DFT results

Calculations on orthorhombic YPtIn2 (Cmcm) with r²SCAN yield a volume of 22.0 Å³ per atom. Calculations on Sn9Bi6OSe2 (Cm) with r²SCAN yield a volume of 31.3 Å³ per atom. With r2SCAN+rVV10, we obtain for trigonal LaCu2AlS4 (P3_121) a volume of 19.8 Å³ per atom. Calculations on trigonal Ir5Al4Si2 (P-3m1) with r²SCAN yield a volume of 13.9 Å³ per atom. Calculations on double perovskite Sr2AlTaO6 (Fm-3m) with r²SCAN yield a volume of 11.8 Å³ per atom. Calculations on triclinic ordered Ge0.3125Si0.6875 (P1) with HSE06 yield a volume of 20.9 Å³ per atom. With r²SCAN, we obtain for rhombohedral MoBO3 (R-3c) a volume of 10.0 Å³ per atom. In the lab, VS (P63/mmc) shows a volume of 14.21 Å³/atom (diffraction). With r²SCAN, we obtain for NiAs-type VS (no spin) a volume of 13.2 Å³ per atom. With r²SCAN, we obtain for trigonal KTi4Mo2N7 (P-3m1) a volume of 10.4 Å³ per atom. Calculations on rhombohedral WMo2C2O2 (R-3m) with r²SCAN yield a volume of 11.0 Å³ per atom. With r2SCAN+rVV10, we obtain for monoclinic La6SnTe7 (P2_1) a volume of 32.3 Å³ per atom. Experiment gives ZnTe (P63mc) a volume of 27.59 Å³/atom (diffraction). With r2SCAN+rVV10, we obtain for wurtzite ZnTe (P63mc) a volume of 28.2 Å³ per atom. With r²SCAN, we obtain for cubic HfGe (P2_13) a volume of 18.9 Å³ per atom. Calculations on monoclinic La8Ga16O35Se (C2/m) with r2SCANh yield a volume of 13.3 Å³ per atom. In experiments on GeSe (Pnma), the volume is 22.57 Å³/atom (diffraction). Calculations on hexagonal GeSe with optB86b-vdW yield a volume of 24.0 Å³ per atom. With r²SCAN, we obtain for trigonal PbSiTeO6 (P312) a volume of 13.1 Å³ per atom.